Simulation summary

At the r²SCAN level, monoclinic TaNbO5 (Pm) (at p = 1.5 GPa) shows a volume of 14 Å^3/atom. According to RPBE+D3, LiF (Fm-3m) has a volume of 8 Å^3/atom. Measurements on it find a volume of 8.17 Å³/atom (diffraction). According to PET-OMAD-S (machine-learned potential), orthorhombic MgZnSnO4 (Imma) (at p = 3 GPa) has a volume of 11 Å^3/atom. According to MACE-MPA-0+D3(BJ) (machine-learned potential), rhombohedral Bi3SbS6 (R-3m) has a volume of 25 Å^3/atom.